Calculated properties

At the PBE+D3(BJ) level, zirconium(IV) chloride (P2/c, #13) shows a V/N of 27.6 Å³/atom. In experiments on ZrCl4 (P2/c), the volume is 27.82 Å³/atom (diffraction).
According to PBEsol, Al2SbAs (P-4m2) (1 + 1 superlattice) has a density of 4.001 g/cc, a mean distance to the closest neighbouring atom of 2.534 Å, a unit-cell parameter a of 4.190 Å, a unit cell dimension c of 5.926 Å, a Sb–neighbour distance averaged over the 4 closest atoms of 2.633 Å and an As–neighbour distance averaged over the 4 closest atoms of 2.501 Å.
According to MACE-MPA-0 (machine-learned potential), Ta₂AsP (Imm2, #44) has a modulus of rigidity (Hill average) of 122.0 GPa, a Hill-averaged Young's modulus of 304.5 GPa and a highest Γ-point phonon frequency of the simulation cell of 339.6 cm^-1.
At the PBEsol level, TiSiS₄ (Cmmm, #65) shows a calculated band gap of 0.00 eV.
According to rSCAN, the platinum palladium selenide PtPdSe₄ (P2/m, #10) has a DOS within ~0.4 eV of EF of 0.306 states/eV per atom.
According to LDA, the barium strontium zirconium oxide BaSrZr₂O₆ (Pmma, #51) (2/2 superlattice) (remark: doubtful: it includes the strain energy of another functional's geometry) has a formation energy of -3.66 eV atom⁻¹.
At the LDA level, a two-dimensional structure of GST124 (bilayer, 0° twist, Te atop Sb) shows a calculated band gap of 0.00 eV.
According to PBE+D3, wurtzite mercuric selenide (P6₃mc, #186) (remark: doubtful) has a V/N of 29.4 Å³/atom. Experimentally, HgSe (F-43m) has a volume of 28.15 Å³/atom (diffraction).
According to r2SCAN+D3(BJ), a sheet of GaSe has an EA of 3.62 eV.
According to MACE-MPA-0 (machine-learned potential), dihafnium nitride (P4₂/mnm, #136) has a formation energy of -1.29 eV atom⁻¹.
According to PBEsol+D3, a two-dimensional structure of Ga₂SeS (bilayer, 0° twist, S atop Ga) has an interlayer binding energy of the bilayer of 0.372 J/m^2.
According to LDA, a two-dimensional structure of carbon (remark: doubtful) has an electron work function of 4.49 eV.
According to PBE+D3(BJ), Ge₄S₄Se₃Te (P3m1, #156) has a V/N of 21.1 Å³/atom.
At the PBE level, PbGeSn2S2Se2 (P4/mmm) (1 + 1 superlattice) shows a formation energy of -0.36 eV atom⁻¹.
At the PBE level, the barium strontium oxide BaSrO₄ (P4/mmm, #123) (1/1 superlattice) shows a V/N of 15.8 Å³/atom.
According to PBE, the aluminum gallium nitride AlGaN₂ (Pca2₁, #29) (2/2 superlattice) has a density of 4.621 g/cc, a mean distance to the closest neighbouring atom of 1.916 Å, a unit-cell parameter a of 5.495 Å, a cell length b of 6.347 Å, a unit cell dimension c of 5.140 Å and a Ga–neighbour distance averaged over the 4 closest atoms of 1.970 Å.
At the rSCAN level, WGeSi (Cmmm, #65) shows a DOS within ~0.4 eV of EF of 0.161 states/eV per atom.
According to PBE+rVV10L, Ca₂TeSe (P4/mmm, #123) (1/1 superlattice) has a harmonic mean of the directional hole effective masses of 0.338 m0.
At the PBEsol level, TiVO4 (Cmmm) (1 + 1 superlattice) shows a density of 4.488 g/cc, a mean distance to the closest neighbouring atom of 1.920 Å, a unit-cell parameter a of 6.441 Å, a cell length b of 6.501 Å, a unit cell dimension c of 2.877 Å and a V–neighbour distance averaged over the 6 closest atoms of 1.918 Å.
According to PBE, HfTiGe2 (Pmma) has a DOS within ~0.4 eV of EF of 0.529 states/eV per atom.
According to r²SCAN, PdNiGeSi (Pm, #6) (2/2 superlattice) (remark: doubtful: it includes the strain energy of another functional's geometry) has a formation energy of -0.38 eV atom⁻¹.
At the r²SCAN level, PdPtTe₂Se₂ (Pm, #6) (remark: doubtful: it includes the strain energy of another functional's geometry) shows a formation energy of -0.36 eV atom⁻¹.
At the vdW-DF-cx level, the titanium niobium carbide TiNbC (P3m1, #156) shows a DOS within ~0.4 eV of EF of 0.800 states/eV per atom.
According to MACE-MPA-0 (machine-learned potential), AlCdC₂Ni₆ (P4/mmm, #123) (1/1 superlattice) has a compression modulus of 179 GPa.
According to LDA (VWN), a sheet of ZrTe2 (two layers, parallel, Te over Te) has a DOS within ~0.2 eV of EF of 0.330 states/eV per atom.
At the SevenNet-0 (machine-learned potential) level, zinc-blende aluminium phosphide shows a modulus of rigidity (Hill average) of 30.68 GPa, a Hill-averaged Young's modulus of 82.27 GPa, a c11 of 114.3 GPa, a c12 of 71.94 GPa, a c44 of 39.36 GPa and a Poisson's ratio (Hill) of 0.341.
At the PET-OMAD-S (machine-learned potential) level, Hf4CN (I-4m2) shows a formation energy of -1.03 eV atom⁻¹.
At the r²SCAN level, a two-dimensional structure of molybdenum ditelluride shows an IP of 4.99 eV.
At the MACE-MPA-0 (machine-learned potential) level, the magnesium thallium indium hydride Mg₂TlInH₆ (P4/mmm, #123) (2/2 superlattice) shows a formation energy of 0.04 eV atom⁻¹.
According to LDA, a two-dimensional structure of platinum diselenide has a formation energy of -0.33 eV atom⁻¹.
At the LDA level, a sheet of Sb2SeTe2 (two layers, turned 180°, Se over Te) (remark: doubtful) shows an IP of 4.68 eV.
At the GW (G0W0 from PBE) level, the lithium tantalum niobium oxide Li₂TaNbO₆ (R3, #146) (1/1 superlattice) shows a calculated band gap of 5.13 eV.